r2SCAN+D4 predicts that Ag2ClI [P4mm] has a calculated band gap of 1.81 eV.

r2SCAN meta-GGA gives In2AlAs2Sb [P3m1] (at 3 GPa) (remark: doubtful: the gap is so narrow that the bands may be crossed or inverted) a calculated band gap of 0.05 eV.

TPSS gives ZrMg4N4 [P-43m] (+0.5% (001) biaxial strain) a calculated band gap of 2.38 eV.

GW (G0W0@PBE) predicts that cubic ZrO2 [Fm-3m] has a calculated band gap of 4.78 eV. In the lab, it shows a band gap of 5.8 eV (cubic fluorite, indirect).

vdW-DF-C09 predicts that Pb7C3Ge4 [R3m] has a calculated band gap of 0.00 eV.

r2SCAN meta-GGA predicts that ZnBe2F6 [C222] (+2.4% (001) biaxial strain) has a calculated band gap of 6.66 eV.

HSE06 hybrid DFT predicts that PIN (Pb2InNbO6) [Amm2] (-1% (100) biaxial strain) has a calculated band gap of 4.02 eV.

HSE06@PBE predicts that In2S3 [R-3m] (+1.5% biaxial strain in the (0001) plane) has a calculated band gap of 1.16 eV. In the lab, unstrained In2S3 (beta, tetragonal, I41/amd) shows a band gap of 2.0 eV (single crystal, optical absorption).

HSE06@PBE predicts that GaInO3 [R-3] (-0.5% (0001) biaxial strain) has a calculated band gap of 3.34 eV. In experiments on unstrained GaInO3 (β-Ga2O3 type, C2/m), the band gap is 3.3 eV (approximate).

PBEsol+U predicts that Cr2CO [P-6m2] (remark: doubtful) has a calculated band gap of 0.00 eV.

DFT (PBEsol) gives ordered Ge0.25Si0.75O2 [P2/m] (+2% (001) biaxial strain) a calculated band gap of 3.49 eV.

r2SCAN meta-GGA gives GeZr2TiO8 [P-4m2] a calculated band gap of 1.68 eV.

MS2 predicts that ordered Na0.75Li0.25Br [P-43m] has a calculated band gap of 4.97 eV.

HSE06@PBE gives SnGe5Se2Te4 [Cm] (+1% uniaxial strain along [001]) a calculated band gap of 0.70 eV.

WC predicts that rock salt vanadium(III) nitride [Fm-3m] has a calculated band gap of 0.00 eV. Measurements on it find a band gap of 0 eV (NaCl type, a metal, no gap).

HSE06 hybrid DFT predicts that kesterite-type ZnCu2GeTe4 (biaxially strained by +1.6% in the (001) plane, cell otherwise fixed) has a calculated band gap of 0.46 eV.

HSE06 hybrid DFT predicts that B1 gallium mononitride has a calculated band gap of 1.90 eV. Measurements on GaN (P63mc) find a band gap of 3.4 eV (bulk).

DFT-LDA predicts that ordered Sc0.5In0.5N [C2/m] has a calculated band gap of 1.08 eV.

GW (G0W0@PBE) predicts that SbF3 [Fm-3m] has a calculated band gap of 4.90 eV. In the lab, SbF3 (Ama2) shows an optical gap of 4.3 eV (UV-vis-NIR absorption edge).

HSE06 hybrid DFT gives TiZrPbSrO6 [Pmm2] (uniaxial strain ∥ [001]: -1.5%) a calculated band gap of 3.71 eV.

AM05 predicts that Ru3Co [R-3m] (remark: doubtful) has a calculated band gap of 0.00 eV.

PBE+D3(BJ) gives ordered W0.5Mo0.5Se2 [P-6m2] (-0.8% (0001) biaxial strain) a calculated band gap of 0.80 eV. As measured, W0.5Mo0.5Se2 (monolayer, P63/mmc) has an optical gap of 1.65 eV (monolayer, 12 K, photoluminescence).

HSE06 hybrid DFT gives hafnium germanate (HfGeO4) [P4/nbm] a calculated band gap of 5.85 eV.

DFT-LDA gives Al4P2AsN [Pmm2] (at 1.5 gigapascals) a calculated band gap of 0.00 eV.